First-principles data

When the (0001) surface of tin dioxide (SnO2) (P3121) (6.3 Å thick) is calculated with HSE06 hybrid DFT, the theoretical band gap is 2.93 eV. Measurements on bulk SnO2 (P42/mnm) find a band gap of 3.3 eV (powder, diffuse-reflectance absorption edge).
We ran WC on the (11-20) surface of CuPt-ordered Ga0.5Al0.5As (6.1 Å thick) and found that its ionization potential is 5.15 eV.
When Cd2HgSeTe2 (P3m1) is calculated with DFT (PBEsol), the bulk modulus is 44 GPa.
We ran revPBE on the (10-10) surface of MgCdZnTe3 (P63mc) (7.7 Å thick) and found that its ionization potential is 5.26 eV.
We ran revPBE on the (001) surface of tantalum (Ta) (Pm-3n) (5.9 Å thick) and found that its work function is 3.50 eV. In experiments on Ta (Im-3m), the work function is 4.15 eV (single crystal, (001) face).
When LaYTaNbO8 (C2) is calculated with HSE06@PBE, the theoretical band gap is 5.80 eV.
When Sc2InGaO6 (R3) is calculated with DFT (PBEsol), the mean electron effective mass is 0.43 electron masses.
When the neutral point defect V_{Hf} (next to 3 C and 3 N) in Hf2TiCN2 (P3m1) (24-atom cell, μ_i = μ_i(pure element)) is calculated with PET-OMat-S (machine-learned potential), the formation energy is 4.51 eV.
When alpha-cristobalite silica (P43212) is calculated with DFT (PBEsol), the lattice constant a is 5.031 Å, the lattice constant c is 7.015 Å, the density is 2.247 g/cm³, the mean distance to the nearest neighbour is 1.619 Å and the shortest distance between two atoms is 1.619 Å. Experimentally, SiO2 (P43212) has a = 4.97, c = 6.92 Å (α cristobalite) and a density of 2.26 g/cm³ (cristobalite, X-ray density, phase in fly ash sintered at 1200 C, X-ray diffraction).
When the (10-10) surface of hexagonal cesium cadmium bromide (20.5 Å thick) is calculated with HSE06@PBE, the ionization potential is 6.64 eV.
We ran DFT (PBEsol) on a sheet of SnPtSSe3 (Pm) (1 layer) (remark: doubtful) and found that its electron affinity is 4.52 eV.
When the (100) surface of Sr3Hg2 (P4/mbm) (4.6 Å thick) is calculated with r²SCAN+SOC, the work function is 2.78 eV.
When the point defect In_{Si} (10-fold site) in RuPdSi4 (R-3m) (1 in every 16 substituted) is calculated with DFT (PBE), the substitution energy is 1.01 eV.
When the point defect H_{O} (next to 3 In and 1 Zn) in IGZO (InGaZnO4) (R3m) (1 in every 16 substituted) is calculated with SevenNet-0 (machine-learned potential), the substitution energy is 3.79 eV.
We ran DFT (PBE) on a film with its surfaces parallel to the (110) planes of cobalt (Co) (t ≈ 9 Å, outermost Co atoms replaced with Pd) and found that its net magnetic moment is 1.32 μB per atom.
When BiSbSeTe2 (R3m) is calculated with PET-OMAD-S+D3(BJ) (machine-learned potential), the shear modulus (Hill average) is 21.66 GPa, the Young's modulus (Hill average) is 56.21 GPa, the elastic constant C11 is 74.93 GPa, the elastic constant C12 is 24.76 GPa, the elastic constant C13 is 38.27 GPa and the elastic constant C33 is 63.44 GPa.
When the (100) surface of HfTiO4 (C2/m) (12.1 Å film) is calculated with r2SCAN meta-GGA, the electron affinity is 3.60 eV.
We ran DFT (PBEsol) on the (110) surface of CoAuSb4 (P2/m) (12.7 Å thick) and found that its mean distance to the nearest neighbour is 2.494 Å, its distance between the film's outermost nuclei is 10.65 Å and its shortest distance between two atoms is 2.401 Å.
We ran DFT (PBE) on TiMn2B6 (R-3m) and found that its density of states within about 0.4 eV of the Fermi level is 0.436 states/eV per atom, its spin polarisation near the Fermi level is 2.46 % and its largest spin moment on one atom is 1.925 μB.
When the neutral point defect V_{O} (site 3 of 4) in WGe2SiO8 (Cmm2) (24 atoms/cell) is calculated with DFT (PBE), the density of states within about 0.4 eV of the Fermi level is 0.238 states/eV per atom.
We ran DFT (PBEsol) on the (010) surface of MgIn2 (C2/m) (4.3 Å thick) and found that its density of states within about 0.2 eV of the Fermi level is 0.693 states/eV per atom.
We ran DFT (PBE) on the (010) surface of LiNO2 (Imm2) (12.9 Å thick) and found that its electron affinity is 5.16 eV.
We ran PBE+D3(BJ) on Ti4Sn4AsSe15 (P3m1) and found that its lattice constant a is 7.377 Å and its lattice constant c is 11.74 Å.
We ran PW91 on Ag3Au3In2 (Pmm2) (remark: doubtful: it includes the strain energy of another functional's geometry) and found that its formation energy is 0.01 eV per atom.
When the point defect Nb_{W} (site 1 of 4) in ordered WS1.75Se0.25 (P3m1) (1 in every 16 substituted) is calculated with PBE+D3(BJ), the lattice constant a is 3.182 Å, the lattice constant c is 24.27 Å, the mean distance from the doped site to its 6 nearest neighbours is 2.436 Å and the change in volume per atom is 0.128 %.
When the (110) surface of Mn2CoNi (P4/mmm) (8.1 Å thick) is calculated with DFT-LDA, the density of states within about 0.2 eV of the Fermi level is 1.223 states/eV per atom, the spin polarisation near the Fermi level is 37.16 % and the largest spin moment on one atom is 3.303 μB.
We ran TPSS on the point defect Pb_{Hf} in TiHfCN (R3m) (1 in every 7 substituted) and found that its density of states within about 0.4 eV of the Fermi level is 0.317 states/eV per atom.
We ran MACE-MPA-0 (machine-learned potential) on the (010) surface of NiCuAl (Cm) (6.8 Å thick) and found that its surface energy is 1.73 J/m².
We ran r²SCAN+D4 on a sheet of Sb4S3Te3 (Cm) (1 layer) (remark: doubtful) and found that its ionization potential is 5.91 eV.
When C15 ZrFe2 is calculated with DFT (PBEsol), the lattice constant a is 6.929 Å. Experimentally, it has a = 7.056 Å (MgCu2 type).
When a free-standing 2D crystal of 2H-tin disulfide (P-3m1) (1-layer) is calculated with HSE06 hybrid DFT, the ionization potential is 7.35 eV. In the lab, SnS2 (P-3m1) shows an ionisation energy of 6.44 eV (single crystal, 300 K, slight surface contamination, possible band bending, XPS).
We ran DFT (PBEsol) on the (010) surface of PdNiSi (Amm2) (16.9 Å thick) and found that its density of states within about 0.2 eV of the Fermi level is 0.315 states/eV per atom.